According to r2SCAN+rVV10, tetragonal Tl$_{2}$MgNiCl$_{6}$ [P4/mmm] has a largest atomic moment of 1.54 μB, a magnetisation of 0.00 T and a lead of parallel spins over the best other order of -183 meV per magnetic atom.
Measurements on Fe2O3 (maghemite (γ)) find a saturation magnetisation of 0.5 T. Measurements on Fe2O3 (α, R-3c) find an ordered moment of 4.9 μB (for Fe). At the r2SCAN+U level, monoclinic iron sesquioxide [C2/c] shows a largest atomic moment of 3.96 μB, a magnetisation of 0.53 T and a lead of parallel spins over the best other order of -271 meV per magnetic atom.
At the r²SCAN level, Tl-2212 (Tl2212) shows a largest atomic moment of 0.44 μB, a magnetisation of 0.00 T, a size of the spin polarisation at Fermi level of 0.0 % and a lead of parallel spins over the best other order of -33 meV per magnetic atom.
According to r2SCAN+U, TlMn3O6 [C2/m] has a largest atomic moment of 3.33 μB, a magnetisation of 0.00 T and a lead of parallel spins over the best other order of -7.4 meV per magnetic atom.
At the r²SCAN level, orthorhombic LiGdMg$_{4}$Cu$_{2}$ [Immm] (remark: the magnetic order is undecided) shows a largest atomic moment of 7.18 μB, a magnetisation of 0.00 T, a size of the spin polarisation at Fermi level of 0.0 % and a lead of parallel spins over the best other order of -4 meV per magnetic atom.
According to r2SCAN+U, monoclinic iron orthoniobate [P2/c] has a largest atomic moment of 3.98 μB and a magnetisation of 0.00 T.
As measured, Sr2FeWO6 (P21/c) has an ordered moment of 3.86 μB (for Fe, 10 K, neutron powder diffraction). At the r2SCAN+U level, Sr2FeWO6 [P21/c] shows a largest atomic moment of 3.46 μB, a magnetisation of 0.00 T and a lead of parallel spins over the best other order of -8 meV per magnetic atom.
At the r2SCAN+rVV10 level, tetragonal FeTlAs [P4/nmm] shows a largest atomic moment of 2.84 μB, a magnetisation of 0.00 T, a size of the spin polarisation at Fermi level of 0.0 % and a lead of parallel spins over the best other order of -171.1 meV per magnetic atom.